Computed values

Sn2TiS2Te2Se2 (C2/m) (-3% biaxial strain parallel to (100)) was studied in r2SCAN+D3(BJ), where its longest distance from Se to its first shell of neighbours equals 2.714 Å and its strain normal to the (100) plane equals 3.214 %.
alpha-KrF2 (I4/mmm) (at 1 GPa) was studied in vdW-DF2 (remark: doubtful), where its hole mass (harmonic mean over directions) equals 3.648 m_e.
Within DFT (PBEsol), Ir4Mn5 (I4/mmm) (3 GPa) (remark: not the ground state; doubtful) is found to have a magnetic moment of 0.77 μB/atom.
Within PET-OMAD-S (machine-learned potential), Cu4B4TeSSe6 (P1) is found to have a volume of 16.7 Å³/atom.
ZnSi2O5 (C2/c) was studied in evGW0@PBEsol, where its theoretical band gap equals 6.25 eV.
Within evGW0@r2SCAN, TaSrNO2 (Ima2) (-4.5% biaxial strain parallel to (001)) is found to have a theoretical smallest direct gap of 1.893 eV. Measurements on unstrained TaSrNO2 (tetragonal perovskite, I4/mcm) find a band gap of 2.1 eV (powder, diffuse reflectance).
C12H12CrO6 (R3) was studied in rVV10, where its lowest optical phonon at the zone centre (negative if imaginary) equals 73.76 cm⁻¹.
GaIn4P4As (I-4m2) was studied in GFN1-xTB (tight binding), where its lowest optical phonon at the zone centre (negative if imaginary) equals 30.36 cm⁻¹.